monoclinic UB₂O₆ (uranyl metaborate) in C2 by HSE -> calculated band gap 4.77 eV
chalcopyrite CuGaTe2 in I-42d by r2SCAN with spin-orbit coupling -> CB-edge spin splitting Δ_c from r2SCAN 0.000 meV, Rashba parameter at the conduction band minimum (r2SCAN) 0.00 eV Å, valley splitting at the valence band maximum (r2SCAN) 0.000 meV
orthorhombic tin selenide in Pnma by vdW-DF-cx -> layer exfoliation energy 37.2 meV Å⁻²
orthorhombic Ti₂Nb₂CuGe (titanium niobium copper germanide) in F222 by linear response in PBEsol -> total EPC strength 0.56
orthorhombic intermetallic Mg₂Ga in Pnma by r²SCAN -> V/N 19.8 A^3/atom; vs experimental value: Mg2Ga (P-62c): volume = 20.15 Å³/atom (diffraction)
monoclinic Ga₂MgGe₂O₈ in P2₁/c by r2SCAN, averaged at 300 K -> mean hole effective mass m_h* 5.46 m_e
hexagonal SrLaBr₅ (strontium lanthanum bromide) in P6₃/m by r²SCAN -> LTC in the direction of easiest heat flow at 300 K from the phonon Boltzmann equation at the r2SCAN level 0.80 W m-1 K-1, κ-weighted median phonon MFP (r2SCAN, BTE, 300 K) 13.5 nm, isotopically pure average lattice thermal conductivity at 300 K (r2SCAN, BTE) 0.72 W m-1 K-1, four-phonon scattering rate of heat-carrying phonons normalized to their total rate at 300 K (Boltzmann equation, r2SCAN functional) 5 %
trigonal Na₂PtC₂ (sodium platinum carbide) in P3̄m1 by r2SCAN+rVV10 -> minimum optical phonon frequency at q = 0 96 cm^-1, maximum phonon frequency ω_max at Γ (with NAC) 1858 cm^-1
rhombohedral Rh₃HgInS₂ (rhodium mercury indium sulfide) in R3̄m by isotropic Eliashberg theory in PBEsol -> isotropic Eliashberg T_c 0.3 K
trigonal intermetallic Na₂Tl in P3̄m1 by r²SCAN -> V/N 28.0 A^3/atom; vs experimental value: Na2Tl (C2221): volume = 30.14 Å³/atom (diffraction)
Al2(CN2)I4 in C2/m by r2SCAN+D4 -> density 3.30 g/cm³, energy relative to the most stable decomposition products 104 meV atom⁻¹
tetragonal PdK₄H₄Te in P4/mmm by r²SCAN -> magnetic moment 0.00 μB per atom
triclinic KCO₃ (potassium peroxydicarbonate) in P1̄ by HSE -> calculated band gap 6.53 eV
orthorhombic SmCrS₃ (samarium chromium sulfide) in Pnma by r²SCAN (remark: 4f moments left out) -> largest atom-resolved magnetic moment 2.70 Bohr magnetons, net magnetization 0.00 T, E(lowest non-FM order) − E(FM) -21 meV per magnetic atom
rhombohedral Ta₃Rb₄SbO₁₂ in R3̄m by G0W0@r2SCAN (with r2SCAN's spin-orbit coupling added) -> calculated smallest direct gap from G0W0 with spin-orbit coupling 5.41 eV, calculated difference between the direct and fundamental band gaps (G0W0+SOC) 0.23 eV
Sc2MgGa2 in P4/mbm by r²SCAN -> Fermi speed 3.75 10⁵ m/s
monoclinic TiGe₂O₆ in C2 by r²SCAN -> high-frequency dielectric constant 3.09, minimum optical vibrational frequency 98 cm^-1, maximum phonon frequency ω_max at Γ (with NAC) 981 cm^-1, negative-permittivity bandwidth in the 770–1250 cm⁻¹ range 104 cm^-1
cubic Mg₂CoH₆ (magnesium cobalt hydride) in Fm3̄m by r²SCAN (remark: the magnetic order is undecided) -> magnetic moment 0.07 μB per atom
monoclinic BaAgCuTe₂ (barium silver copper telluride) in P2₁/c by r2SCAN+rVV10 -> magnetic moment 0.00 μB per atom
Li3Cu2In5O10 in P2/m by HSE -> calculated direct gap E_g^dir 1.96 eV
hexagonal KNb₂ReSe₆ (potassium niobium rhenium selenide) in P6̄ by r2SCAN+rVV10 -> V/N 25.4 A^3/atom
rhombohedral antimony telluride by r2SCAN with spin-orbit coupling -> signed inversion gap at the r2SCAN level (positive if normal, negative if inverted) -0.05 eV
monoclinic intermetallic NaAu₃Ga₅ in C2 by r²SCAN -> magnetic moment 0.00 μB per atom
tetragonal CsScPd₅Te₂ (cesium scandium palladium telluride) in P4/mmm by r²SCAN -> phonon-limited resistivity along the most conductive direction at 300 K 40.99 micro-ohm cm, resistivity anisotropy ρ_max/ρ_min 39.12, Ziman resistivity ρ_e-ph at T = 77 K (r²SCAN) 11.67 micro-ohm cm, phonon-limited temperature coefficient of resistivity α (r2SCAN, 300 K) 0.349 % per K, τ_Drude (300 K, r2SCAN) 10.2 fs, ħω_p (r²SCAN) 2.81 eV
rhombohedral RhO(OH) (rhodium oxyhydroxide) in R3m, compare: structure by GGA-PBEsol -> volume calculated with the PBEsol functional 9.06 A^3/atom, E_f (PBEsol) -0.915 eV/atom
HgNbO3 in P-1 by r²SCAN -> high-frequency dielectric constant 5.67
monoclinic Li₃GaAl₂O₆ (lithium gallium aluminum oxide) in C2/m by r²SCAN -> magnetic moment 0.00 μB per atom
monoclinic MoTiHg₃O₂F₈ in P2₁ by r²SCAN -> V/N 17.3 A^3/atom
monoclinic CsBaP₇ (cesium barium phosphide) in P2₁/m by r2SCAN+rVV10 -> density 3.01 g/cm³, energy relative to the most stable decomposition products 44 meV atom⁻¹, crystal binding energy relative to isolated atoms 3.65 eV/atom
tetragonal RbMnAs (rubidium manganese arsenide) in P4/nmm by r2SCAN+rVV10 -> electron density-of-states effective mass 0.28 m_e, minimum directional electron effective mass 0.29 m_e, m*_e along the heaviest axis 0.36 m_e, interband spacing to the next-higher band at the electron band edge 0.25 eV, density of states effective mass of holes m_dh 2.78 m_e, m_h* along the lightest direction 0.55 m_e
orthorhombic Ag₃PSe₄ in Pmn2₁ by r²SCAN -> hole effective mass in the heaviest direction 6.33 m_e, VB1–VB2 splitting at the VBM 0.12 eV, minimum CB to CB+1 separation ΔE_min around the CBM 0.70 eV, minimum energy spacing between the highest and second-highest valence bands near the band edge 0.00 eV, averaged effective mass of the heavier carrier type (electron or hole) 1.14 m_e
monoclinic MoSiP in C2/m by r²SCAN -> V/N 15.1 A^3/atom